Simulation summary

## Y2CuO4 in No. 14
hybrid DFT (HSE06) results
volume per atom: 12.5 Å³/atom

## PI3 in P63
r²SCAN+rVV10 results
volume per atom: 39.5 Å³/atom

## Bi4Te5 in P-3m1
r²SCAN+rVV10 results
volume per atom: 35.0 Å³/atom

## BaLa2Ga2As4 in Pc
DFT (r2SCAN) results
volume per atom: 27.9 Å³/atom

## CrAgAl2 in No. 123
DFT (r2SCAN) results
volume per atom: 14.9 Å³/atom

## Cu2Au4O3 in No. 5
DFT (r2SCAN) results
volume per atom: 13.2 Å³/atom

## YCuS2 in P21/c
r²SCAN+rVV10 results
volume per atom: 18.3 Å³/atom
experiment: YCuS2 (Pnma): volume 21.06 Å³/atom (diffraction)

## TiRuTeO7 in No. 14
r²SCAN+rVV10 results
volume per atom: 10.8 Å³/atom

## Co6AlSi in No. 123
DFT (r2SCAN) results
volume per atom: 10.9 Å³/atom

## PO2 in No. 62
r²SCAN+rVV10 results
volume per atom: 11.9 Å³/atom

## LaAuS in I41/acd
r²SCAN+rVV10 results
volume per atom: 23.1 Å³/atom

## Ta2VO7 in No. 9
r²SCAN+U+rVV10 results
volume per atom: 11.2 Å³/atom

## MgFeVO4 in No. 74
r²SCAN+U results
volume per atom: 10.6 Å³/atom

## BaZnSbTe4 in No. 14
r²SCAN+rVV10 results
volume per atom: 34.5 Å³/atom

## Mg2GeO4 in No. 65, no spin
r²SCAN+U results
volume per atom: 10.4 Å³/atom
experiment: Mg2GeO4 (Fd-3m): volume 10.01 Å³/atom (diffraction)

## Mn4Fe3Sb3 in Amm2
r²SCAN+rVV10 results
volume per atom: 16.9 Å³/atom